At the r2SCAN level, A15 V3Co ([001] axis strained uniaxially by -3%) shows a density of 7.271 g/cm³, a mean distance to the nearest neighbour of 2.350 Å, a shortest distance from V to its first shell of neighbours of 2.238 Å, a longest distance from V to its first shell of neighbours of 2.830 Å and a mean transverse strain of 0.705 %.
According to HSE06, calcium stannate in I4/mcm has a density of 5.476 g/cm³, a mean distance to the nearest neighbour of 2.122 Å, a lattice constant a of 5.564 Å, a lattice constant c of 8.103 Å and a mean distance from the Ca site to its 8 nearest neighbours of 2.624 Å. Experiment gives CaSnO3 (perovskite type, Pnma) a density of 5.572 g/cm³ (X-ray cell volume).
According to r2SCAN, CdMnSn in P4/nmm (remark: not the ground state) has a density of 7.330 g/cm³, a mean distance to the nearest neighbour of 2.861 Å, a lattice constant a of 4.427 Å, a lattice constant c of 6.612 Å and a mean distance from the Sn site to its 9 nearest neighbours of 2.982 Å.
According to r2SCAN, VTaMnGe in F-43m (remark: doubtful: a missing or small moment may come from starting with too little spin, or none) has a density of 10.73 g/cm³, a mean distance to the nearest neighbour of 2.623 Å, a lattice constant a of 6.059 Å and a mean distance from the Ta site to its 8 nearest neighbours of 2.623 Å.
According to r2SCAN, NbRu2Cu in P4/mmm has a density of 10.61 g/cm³, a mean distance to the nearest neighbour of 2.674 Å, a lattice constant a of 3.940 Å, a lattice constant c of 3.615 Å and a mean distance from the Cu site to its 12 nearest neighbours of 2.711 Å.
At the PBEsol level, Pb3 Se2 Sn2 Te3 in Imm2 shows a density of 7.610 g/cm³, a mean distance to the nearest neighbour of 3.066 Å, a lattice constant a of 4.408 Å, a lattice constant b of 6.273 Å, a lattice constant c of 22.09 Å and a mean distance from the Pb site to its 6 nearest neighbours of 3.137 Å.
At the r2SCAN level, AgCu3Al3 in R3m shows a density of 6.391 g/cm³, a mean distance to the nearest neighbour of 2.604 Å, a lattice constant a of 2.782 Å, a lattice constant c of 44.14 Å and a mean distance from the Ag site to its 12 nearest neighbours of 2.766 Å.
At the r2SCAN+D3(BJ) level, Co1 S6 V2 in C2/m shows a density of 3.816 g/cm³, a mean distance to the nearest neighbour of 2.279 Å, a lattice constant a of 14.66 Å, a lattice constant b of 3.205 Å, a lattice constant c of 6.970 Å and a β of the conventional cell of 110.3 °.
According to r2SCAN, Br1 C1 I1 N1 P1 Pb2 in Pm has a density of 5.467 g/cm³, a mean distance to the nearest neighbour of 2.255 Å, a lattice constant a of 8.714 Å, a lattice constant b of 4.382 Å, a lattice constant c of 10.82 Å and a β of the conventional cell of 94.31 °.
At the r2SCAN level, Se6 Ti2 W1 in P-31m shows a density of 6.408 g/cm³, a mean distance to the nearest neighbour of 2.530 Å, a lattice constant a of 6.329 Å, a lattice constant c of 5.629 Å and a mean distance from the Se site to its 3 nearest neighbours of 2.540 Å.
According to r2SCAN, Ba1 H1 La1 S2 in P4/nmm has a density of 4.373 g/cm³, a mean distance to the nearest neighbour of 2.696 Å, a lattice constant a of 4.232 Å and a mean distance from the H site to its 4 nearest neighbours of 2.638 Å.
According to r2SCAN, L12 CrPd3 in Pm-3m (biaxial ε_∥ = +1.6%, (001) plane) has a density of 10.34 g/cm³, a mean distance to the nearest neighbour of 2.746 Å, a shortest distance from Cr to its first shell of neighbours of 2.746 Å, a longest distance from Cr to its first shell of neighbours of 2.798 Å and a strain normal to the (001) plane of -2.232 %.
According to r2SCAN, S1 Sb1 Sc2 in Pmmn has a density of 4.617 g/cm³, a mean distance to the nearest neighbour of 2.720 Å, a lattice constant a of 3.905 Å, a lattice constant b of 6.530 Å, a lattice constant c of 6.875 Å and a mean distance from the S site to its 6 nearest neighbours of 2.702 Å.
At the r2SCAN level, As1 N1 Sc2 in R-3m shows a density of 4.794 g/cm³, a mean distance to the nearest neighbour of 2.422 Å, a lattice constant a of 3.448 Å, a lattice constant c of 18.05 Å and a mean distance from the N site to its 6 nearest neighbours of 2.339 Å.
At the r2SCAN level, Co3 Sc2 Si1 in P63/mmc shows a density of 6.140 g/cm³, a mean distance to the nearest neighbour of 2.477 Å, a lattice constant a of 4.982 Å and a mean distance from the Sc site to its 16 nearest neighbours of 2.865 Å. Experiment gives it a = 4.945, c = 7.91 Å (diffraction).
At the r2SCAN level, InSb2Al2P5 in C2221 shows a density of 3.727 g/cm³, a mean distance to the nearest neighbour of 2.458 Å, a lattice constant a of 5.713 Å, a lattice constant b of 30.76 Å, a lattice constant c of 5.753 Å and a mean distance from the Sb site to its 4 nearest neighbours of 2.722 Å.